With HISS, we obtain for the (311) surface of CaF$_{2}$ [No. 225] (11.4 Å film) a calculated band gap of 8.52 eV. In the lab, bulk CaF2 (Fm-3m) shows a band gap of 12.6 eV.
Calculations on the (010) surface of Zr2Co2Al [Immm] (7.8 Å film) with LDA yield a calculated band gap of 0.00 eV.
Calculations on the (10$\bar{1}$1) surface of Sc$_{4}$S [No. 166] (5.8 Å film) with HSE12s yield a calculated band gap of 0.00 eV.
Calculations on the (010) surface of CoCu$_{2}$Al [No. 12] (6.7 Å film) with r2SCAN yield a calculated band gap of 0.00 eV.
With HSE06, we obtain for the (001) surface of W4AlSe8 [F-43m] (15.2 Å film) a calculated band gap of 0.00 eV.
With PBEsol, we obtain for face-centered cubic Ac a calculated band gap of 0.00 eV.
Calculations on a two-dimensional structure of Ta$_{2}$CrS$_{5}$Se [No. 8] (2 layers) with HSE06+D3(BJ) yield a calculated band gap of 0.00 eV.
With r2SCAN, we obtain for the (11$\bar{2}$0) surface of Y$_{2}$PtTe [No. 160] (8.3 Å film) a calculated band gap of 0.00 eV.
With HSEsol, we obtain for Ti$_{5}$Re$_{3}$ [No. 25] a calculated band gap of 0.00 eV.
With HISS+SOC, we obtain for the (010) surface of Cs$_{2}$BaCd$_{2}$Se$_{4}$ [No. 12] (8.9 Å film) a calculated band gap of 2.21 eV.
With HSE06, we obtain for the (100) surface of NaOsO$_{3}$ [No. 62] (5.4 Å film) a calculated band gap of 0.00 eV. Experimentally, bulk NaOsO3 (Pnma) has a band gap of 0.1 eV (extrapolated to 0 K, by optical conductivity).
With HISS, we obtain for the (110) surface of MgC$_{2}$ [No. 136] (8.3 Å film) a calculated band gap of 4.62 eV.
With LDA, we obtain for a two-dimensional structure of TaW$_{2}$S$_{6}$ [No. 8] (1 layer) a calculated band gap of 0.00 eV.
With HSE06, we obtain for the (11$\bar{2}$0) surface of TaW$_{3}$N$_{4}$ [No. 187] (7.2 Å film) a calculated band gap of 0.00 eV.
Calculations on ordered Sr$_{1.5}$Ca$_{0.5}$ScAg$_{4}$Ge$_{3}$ [No. 42] with HISS yield a calculated band gap of 0.00 eV.
Calculations on HfNbAg [No. 129] with PBEsol yield a calculated band gap of 0.00 eV.